{"formula": "BaPbMo2O8", "sg": "I-4", "xc": "revTPSS", "effective mass of electrons [mₑ]": 1.29}
{"formula": "bcc Rb", "case": "-1.6% isotropic strain within the (001) plane", "experiment": "unstrained Rb (Im-3m): volume = 88.37 Å³/atom (77 K, diffraction)", "xc": "r2SCAN meta-GGA", "remark": "doubtful: the k-mesh, or the interpolation on it, may be too coarse", "cell volume per atom [A^3/atom]": 96}
{"formula": "alpha-GeTe", "sg": "R3m", "case": "-1% isotropic strain within the (0001) plane", "xc": "PET-OMAD-S (machine-learned potential)", "minimum optical phonon frequency ω_min at the Γ point (imaginary modes negative) [cm^-1]": 85.64}
{"formula": "NbMoCSi", "sg": "P3m1", "case": "cell parameters taken from WMoCSi", "xc": "GGA-PBEsol", "mean nearest-neighbour (NN) spacing [Å]": 2.255, "⟨d⟩ from the Nb site to its 3 NNs [Å]": 2.228}
{"formula": "NbIn3", "sg": "Fm-3m", "xc": "GGA-PBE", "remark": "doubtful: the cell and its end members may not have kept one structure", "ΔE_mix vs. Im-3m Nb and Im-3m In [meV per atom]": 536.7}
{"formula": "β-HgS", "sg": "F-43m", "experiment": "HgS (F-43m): highest zone-centre phonon = 177 cm⁻¹ (film, optical spectra)", "xc": "PET-OMAD-S (machine-learned potential)", "remark": "without LO-TO splitting", "highest optical phonon frequency at Γ [cm^-1]": 169}
{"formula": "antifluorite Na2Te", "case": "+1.6% strain along [110], no Poisson relaxation", "xc": "HSE06@PBE", "theoretical energy band gap [eV]": 2.8}
{"formula": "periclase (MgO)", "case": "-2.4% isotropic strain within the (001) plane", "experiment": "unstrained MgO (cubic, Fm-3m): band gap = 7.5 eV", "xc": "GW (G0W0@PBE)", "theoretical energy band gap [eV]": 7.5}
{"formula": "LiPN2", "sg": "I-42d", "case": "+1% uniaxial strain along [100]", "xc": "AM05", "effective mass of electrons [mₑ]": 0.46}
{"formula": "Al3PAsSb", "sg": "Imm2", "xc": "GGA-PBEsol", "compression modulus [GPa]": 69}
{"formula": "TaRu2Al", "sg": "P4/mmm", "xc": "GGA-PBEsol", "E_form [eV per atom]": -0.7}
{"formula": "BeMoO4", "sg": "F-43m", "xc": "PET-OMat-S (machine-learned potential)", "compression modulus [GPa]": 78}
{"formula": "ordered BeTe0.25Se0.75", "sg": "P-43m", "xc": "GGA-PBEsol", "highest Gamma-point phonon wavenumber of the calculated cell [cm^-1]": 615.9, "alloy formation enthalpy from the F-43m parent compounds BeTe and BeSe [meV per atom]": 29.53}
{"formula": "zinc-blende ZnS", "sg": "F-43m", "case": "+1.6% isotropic strain within the (001) plane", "experiment": "unstrained ZnS (cubic, F-43m): Debye temperature = 330 K; unstrained ZnS (sphalerite, F-43m): longitudinal speed of sound = 5.38 km/s, transverse speed of sound = 2.56 km/s", "xc": "GGA-PBEsol", "longitudinal sound velocity v_l (polycrystalline) [km s⁻¹]": 5.398, "shear sound speed (polycrystalline) [km s⁻¹]": 2.871, "θ_D from the mean sound velocity [K]": 355.6}
{"formula": "CsNbF6", "sg": "R-3", "experiment": "volume = 18.22 Å³/atom (diffraction)", "xc": "SevenNet-0+D3(BJ) (machine-learned potential)", "cell volume per atom [A^3/atom]": 18}
{"formula": "diamond cubic Sn", "case": "+1.5% isotropic strain within the (001) plane", "xc": "GFN1-xTB (tight binding)", "energy relative to the unstrained structure [meV per atom]": 2.703, "average in-plane normal stress (+ tensile, − compressive) [GPa]": 0.845}
{"formula": "B2AlN3", "sg": "I-4m2", "xc": "PET-MAD-S 1.6 (machine-learned potential)", "mean phonon thermal conductivity κ_ph at a temperature of 300 K [W/mK]": 200.3, "κ_lat ⊥ c at room temperature [W/mK]": 231.2, "Tr(κ_L)/3 at room temperature with zero isotopic mass variance [W/mK]": 215.3}
{"formula": "HfSnS4", "sg": "I-4", "xc": "DFT-LDA", "remark": "doubtful: it relaxed to a cell whose proportions differ from the given one's by over 8%", "theoretical direct band gap [eV]": 1.423}
{"formula": "perovskite Ti3AlC", "case": "-0.75% isotropic strain within the (001) plane", "xc": "PET-OMAD-S (machine-learned potential)", "energy relative to the unstrained structure [meV per atom]": 1.787, "average in-plane normal stress (+ tensile, − compressive) [GPa]": -2.715}
{"formula": "Ba2CuO2Cl", "sg": "R-3m", "case": "+1.5% uniaxial strain along [0001]", "xc": "PET-MAD-S 1.6 (machine-learned potential)", "energy relative to the unstrained structure [meV per atom]": 0.774, "σ_uniaxial (tensile > 0) [GPa]": 0.632}
{"formula": "Li", "sg": "Im-3m", "experiment": "plasma energy = 6.4 eV (Drude fit to optical data)", "xc": "r2SCAN meta-GGA", "DOS within ~0.2 eV of E_F [states/eV per atom]": 0.438, "average band velocity magnitude at E_F [10⁵ m/s]": 9.297, "direction-averaged ω_p [eV]": 6.949, "orientation-averaged ρλ product [10⁻¹⁶ Ω m²]": 9.705}
{"formula": "ordered Hf0.5Ti0.5C", "sg": "P4/mmm", "xc": "r2SCAN meta-GGA", "remark": "without LO-TO splitting", "highest optical phonon frequency at Γ [cm^-1]": 651}
{"formula": "B2 LuCd", "xc": "DFT-LDA", "DOS within ~0.2 eV of E_F [states/eV per atom]": 0.833, "average band velocity magnitude at E_F [10⁵ m/s]": 4.248}
{"formula": "CsBi", "sg": "P4/mmm", "xc": "r2SCAN meta-GGA", "compression modulus [GPa]": 22}